{"formula": "ordered Zr0.5Ti0.5O2", "sg": "P21212", "case": "-1% biaxial strain in the (010) plane", "xc": "PBE", "longest Zr bond length in the first coordination shell [Å]": 2.214, "strain along the (010) plane normal [%]": 0.897}
{"formula": "Cu2Cd2N", "sg": "P4/mmm", "xc": "PBE", "crystal density [g/cm³]": 7.482, "mean nearest-neighbour (NN) spacing [Å]": 2.257, "a-axis length [Å]": 3.908, "unit-cell parameter c [Å]": 5.317, "mean Cu-site bond distance (CN = 2) [Å]": 1.954}
{"formula": "MnFeAl2", "sg": "P4/mmm", "xc": "PBEsol", "net magnetic moment μ [μB per atom]": 0.6, "experiment": "MnFeAl2 (alloy, Pm-3m): saturation moment per atom 0.44 μB (2 K, SQUID)"}
{"formula": "MgGeN2", "sg": "P3m1", "xc": "PET-MAD-S 1.6+D3(BJ) (machine-learned potential)", "average volume per atom [Å^3/atom]": 12}
{"formula": "AuCdSn8", "sg": "C222", "xc": "PET-OMat-S (machine-learned potential)", "E_form [eV/atom]": 0.0}
{"formula": "KSrCO3F", "sg": "P-6m2", "case": "-0.75% uniaxial strain along [0001]", "xc": "HSE06@PBE", "calculated band gap [eV]": 6.0, "experiment": "unstrained KSrCO3F (P-6m2): optical gap 6.36 eV (single crystal, UV transmission cut-off wavelength)"}
{"formula": "TaNbTe2Se2", "case": "sheet", "xc": "WC", "DOS within ~0.2 eV of EF [states/eV per atom]": 0.788}
{"formula": "ScInN2", "sg": "P4/mmm", "case": "on the lattice of ScGaN2", "xc": "PBEsol", "lowest Γ-point phonon frequency excluding acoustic modes (imaginary reported as negative) [cm-1]": 161.8}
{"formula": "InAl4As4Sb", "sg": "Imm2", "case": "+1.2% uniaxial strain along [100]", "xc": "LDA", "average volume per atom [Å^3/atom]": 25}
{"formula": "TaSSe", "sg": "P-6m2", "xc": "RPBE", "remark": "doubtful", "DOS within ~0.4 eV of EF [states/eV per atom]": 0.636}
{"formula": "YSc2GaN4", "sg": "R3m", "xc": "PBEsol", "remark": "doubtful: it includes the strain energy of another functional's geometry", "E_form [eV/atom]": -1.5}
{"formula": "gallium(III) selenide (Ga2Se3)", "sg": "R-3c", "xc": "PBEsol", "DOS at EF [states/eV per atom]": 0.016}
{"formula": "BaAg2TiSe4", "sg": "I222", "xc": "PBEsol", "average volume per atom [Å^3/atom]": 26}
{"formula": "ScInGaAlS6", "sg": "R3", "xc": "PBE0", "calculated band gap [eV]": 3.2}
{"formula": "CoNiSn", "sg": "P3m1", "xc": "vdW-DF", "net magnetic moment μ [μB per atom]": 0.2}
{"formula": "ordered Cd0.5Zn0.5Se0.5Te0.5", "sg": "Pmm2", "case": "-2.4% biaxial strain in the (100) plane, other dimensions held", "xc": "SevenNet-l3i5+D3(BJ) (machine-learned potential)", "strain energy [meV atom⁻¹]": 12.75, "direction-averaged in-plane stress σip (positive for tension) [GPa]": -3.162}
{"formula": "ordered PdSi0.25Ge0.75", "sg": "P21/m", "xc": "r²SCAN", "a-axis length [Å]": 5.738, "lattice parameter b [Å]": 3.520, "unit-cell parameter c [Å]": 12.52, "crystal density [g/cm³]": 8.824, "mean nearest-neighbour (NN) spacing [Å]": 2.480, "angle β between the conventional lattice vectors a and c [°]": 90.11}
{"formula": "silicon carbide (SiC)", "sg": "Amm2", "case": "+3% biaxial strain in the (001) plane", "xc": "non-SCC DFTB (tight binding)", "lowest Γ-point phonon frequency excluding acoustic modes (imaginary reported as negative) [cm-1]": 227.6}
{"formula": "HfWO4", "sg": "P4/mmm", "xc": "PBEsol", "DOS within ~0.2 eV of EF [states/eV per atom]": 0.697}
{"formula": "Na2Zn2O3", "sg": "P21/c", "case": "-3.6% biaxial strain in the (100) plane", "xc": "PBEsol+D3(BJ)", "calculated band gap [eV]": 1.2}
{"formula": "V2CO", "sg": "P-6m2", "xc": "SevenNet-0 (machine-learned potential)", "Hill-averaged shear modulus GH [GPa]": 35.73, "Young's modulus (Voigt–Reuss–Hill average) [GPa]": 100.3, "elastic modulus C11 [GPa]": 262.3, "elastic modulus C12 [GPa]": 130.3, "elastic modulus C13 [GPa]": 93.59, "elastic modulus C33 [GPa]": 418.8}
{"formula": "W4Se5S3", "sg": "Cm", "case": "-1.2% biaxial strain in the (100) plane", "xc": "PBE+D3(BJ)", "average volume per atom [Å^3/atom]": 19}
{"formula": "InGaP2", "sg": "P3m1", "xc": "PET-MAD-S 1.6 (machine-learned potential)", "lowest Γ-point phonon frequency excluding acoustic modes (imaginary reported as negative) [cm-1]": 66.22}
{"formula": "ordered MgGe0.5Si0.5O3", "sg": "R3", "xc": "PBE", "remark": "doubtful: it includes the strain energy of another functional's geometry", "E_form [eV/atom]": -2.3}
{"formula": "Mn5FeSn2", "sg": "Amm2", "xc": "PBEsol", "calculated band gap [eV]": 0.0}
{"formula": "SnSi11", "sg": "Cm", "case": "-2.25% uniaxial strain along [001]", "xc": "PBE", "longest Si bond length in the first coordination shell [Å]": 2.554, "average strain perpendicular to the loading direction [%]": 0.457}
{"formula": "ordered Mg0.5Cd0.25Zn0.25O", "sg": "P4/mmm", "xc": "PBE", "average volume per atom [Å^3/atom]": 11}
{"formula": "PbTi2SnO6", "sg": "P4mm", "xc": "PBEsol", "Debye characteristic temperature from elastic data [K]": 345.1}
{"formula": "tin disulfide (SnS2)", "case": "two-dimensional (2D) nanosheet", "xc": "PBEsol", "remark": "without LO-TO splitting", "highest-frequency Γ mode without LO–TO splitting [cm-1]": 357}
{"formula": "magnesium phosphide (Mg3P2)", "sg": "Pn-3m", "case": "-0.75% biaxial strain in the (111) plane", "xc": "SevenNet-0 (machine-learned potential)", "average volume per atom [Å^3/atom]": 22, "experiment": "unstrained Mg3P2 (Pn-3m): volume 20.75 Å³/atom (diffraction)"}
{"formula": "Ta2WMo2", "sg": "C2/m", "case": "+1.5% biaxial strain in the (001) plane, other dimensions held", "xc": "PET-MAD-S 1.6 (machine-learned potential)", "strain energy [meV atom⁻¹]": 9.622, "direction-averaged in-plane stress σip (positive for tension) [GPa]": 6.086}
{"formula": "Fe5CoSe6", "sg": "P-3m1", "case": "+0.75% uniaxial strain along [11-20]", "xc": "PBE", "DOS within ~0.4 eV of EF [states/eV per atom]": 1.100, "spin polarisation in the vicinity of the Fermi level [%]": -43.24, "maximum atom-resolved spin moment [μ_B]": 2.418, "strain energy [meV atom⁻¹]": 0.275, "axial stress under uniaxial loading (tensile positive) [GPa]": 0.737}